Simulation summary

Q: What does r2SCAN+rVV10 give for Ag₈Hg₈FeSb₇Se₁₆ [P1]?
A: The maximum local magnetic moment is 3.59 μ_B, the saturation magnetisation μ_0M_s is 0.00 T, the absolute spin polarisation at the Fermi level is 0.00 % and the min(E_non-FM) − EFM is -11 meV per magnetic atom.

Q: What does r2SCAN+U give for La3YCu28O48 [Fm-3] (remark: the magnetic order is undecided)?
A: The maximum local magnetic moment is 0.85 μ_B and the saturation magnetisation μ_0M_s is 0.00 T.

Task: estimate the r²SCAN result for TiFeB₃ [Cmcm].
Answer: maximum local magnetic moment 2.15 μ_B, saturation magnetisation μ_0M_s 0.00 T, absolute spin polarisation at the Fermi level 0.00 % and min(E_non-FM) − EFM -50 meV per magnetic atom

Task: estimate the r²SCAN result for Ce₄Ni₃Pt [Pmm2] (remark: the magnetic order is undecided).
Answer: maximum local magnetic moment 0.88 μ_B, saturation magnetisation μ_0M_s 0.28 T, absolute spin polarisation at the Fermi level 57 % and min(E_non-FM) − EFM 8 meV per magnetic atom

Q: What does r²SCAN give for AgGa₇Si₈O₂₈ [P1]?
A: The maximum local magnetic moment is 0.72 μ_B and the saturation magnetisation μ_0M_s is 0.05 T.

Q: What does r2SCAN+rVV10 give for calcite-type TiBO₃?
A: The maximum local magnetic moment is 0.74 μ_B, the saturation magnetisation μ_0M_s is 0.25 T and the min(E_non-FM) − EFM is 3 meV per magnetic atom.

Task: estimate the r²SCAN result for Sc₆FeAs₂ [P6̄2m].
Answer: maximum local magnetic moment 2.27 μ_B, saturation magnetisation μ_0M_s 0.04 T, absolute spin polarisation at the Fermi level 38 % and min(E_non-FM) − EFM 9 meV per magnetic atom

Q: What does r²SCAN give for ScTiO [P4/nmm]?
A: The maximum local magnetic moment is 0.60 μ_B, the saturation magnetisation μ_0M_s is 0.00 T, the absolute spin polarisation at the Fermi level is 0.00 % and the min(E_non-FM) − EFM is -34 meV per magnetic atom.

Q: What does r2SCAN+U give for Sr15Ni16ZrO48 [P1] (remark: the magnetic order is undecided)?
A: The maximum local magnetic moment is 0.90 μ_B, the saturation magnetisation μ_0M_s is 0.00 T and the min(E_non-FM) − EFM is 0.0 meV per magnetic atom.

Task: estimate the r2SCAN+rVV10 result for CeInSb₂ [C222₁] (remark: the magnetic order is undecided).
Answer: maximum local magnetic moment 0.95 μ_B, saturation magnetisation μ_0M_s 0.10 T, absolute spin polarisation at the Fermi level 50 % and min(E_non-FM) − EFM 0.0 meV per magnetic atom

Q: What does r2SCAN+rVV10 give for ScZr₂Sb [I4̄] (remark: the magnetic order is undecided)?
A: The maximum local magnetic moment is 0.21 μ_B, the saturation magnetisation μ_0M_s is 0.07 T, the absolute spin polarisation at the Fermi level is 28 % and the min(E_non-FM) − EFM is 1 meV per magnetic atom.

Q: What does r2SCAN+U give for Co₈InO₄(PO₄)₃F₄ [P1]?
A: The maximum local magnetic moment is 2.85 μ_B, the saturation magnetisation μ_0M_s is 0.00 T and the min(E_non-FM) − EFM is -29 meV per magnetic atom.

Q: What does r²SCAN give for Ti5Ru [P4/mmm]?
A: The maximum local magnetic moment is 0.92 μ_B, the saturation magnetisation μ_0M_s is 0.00 T, the absolute spin polarisation at the Fermi level is 0.00 % and the min(E_non-FM) − EFM is -44 meV per magnetic atom.

Q: What does r²SCAN give for Mn₁₃Si₃ [P4mm] (remark: the magnetic order is undecided)?
A: The maximum local magnetic moment is 3.63 μ_B, the saturation magnetisation μ_0M_s is 0.00 T and the absolute spin polarisation at the Fermi level is 0.00 %.

Task: estimate the r2SCAN+rVV10 result for FeZrCl₆ [P3̄1c].
Answer: maximum local magnetic moment 3.54 μ_B, saturation magnetisation μ_0M_s 0.00 T and min(E_non-FM) − EFM -1 meV per magnetic atom

Q: What does r2SCAN+U give for CaCoOS [P6₃mc]?
A: The maximum local magnetic moment is 2.32 μ_B, the saturation magnetisation μ_0M_s is 0.00 T and the min(E_non-FM) − EFM is -28 meV per magnetic atom.
In the lab, CaCoOS (P63mc) shows an ordered moment of 2.72 μB (for Co, 8 K, neutron powder diffraction).

Task: estimate the r²SCAN result for Ti₂TcCo [Fm3̄m].
Answer: maximum local magnetic moment 1.01 μ_B, saturation magnetisation μ_0M_s 0.00 T, absolute spin polarisation at the Fermi level 0.00 % and min(E_non-FM) − EFM -28 meV per magnetic atom

Task: estimate the r2SCAN+rVV10 result for Th6Mn23-type Lu₆Fe₂₃.
Answer: maximum local magnetic moment 2.83 μ_B, saturation magnetisation μ_0M_s 1.50 T, absolute spin polarisation at the Fermi level 8 % and min(E_non-FM) − EFM 59 meV per magnetic atom

Task: estimate the r2SCAN+U result for BiNi₂BP₂O₁₀ [P2₁/m].
Answer: maximum local magnetic moment 1.73 μ_B, saturation magnetisation μ_0M_s 0.00 T and min(E_non-FM) − EFM -2 meV per magnetic atom

Task: estimate the r²SCAN result for Zr₃NbSe₈ [R3̄m] (remark: the magnetic order is undecided).
Answer: maximum local magnetic moment 0.49 μ_B, saturation magnetisation μ_0M_s 0.00 T, absolute spin polarisation at the Fermi level 0.00 % and min(E_non-FM) − EFM -4 meV per magnetic atom

Task: estimate the r2SCAN+U result for CaLaMnSbO₆ [Pc].
Answer: maximum local magnetic moment 4.20 μ_B, saturation magnetisation μ_0M_s 0.00 T and min(E_non-FM) − EFM -11 meV per magnetic atom

Q: What does r²SCAN give for Zr₃₆CrGe₁₇N₁₈ [P6̄m2] (remark: the magnetic order is undecided)?
A: The maximum local magnetic moment is 3.62 μ_B, the saturation magnetisation μ_0M_s is 0.04 T, the absolute spin polarisation at the Fermi level is 7 % and the min(E_non-FM) − EFM is 1 meV per magnetic atom.

Q: What does r²SCAN give for Sr₁₃Ir₂ [P1̄] (remark: the magnetic order is undecided)?
A: The maximum local magnetic moment is 0.05 μ_B, the saturation magnetisation μ_0M_s is 0.02 T and the absolute spin polarisation at the Fermi level is 6 %.

Q: What does r2SCAN+U give for Ca₃Mg₂Fe(CO₃)₆ [P1̄]?
A: The maximum local magnetic moment is 3.48 μ_B, the saturation magnetisation μ_0M_s is 0.00 T and the min(E_non-FM) − EFM is -2 meV per magnetic atom.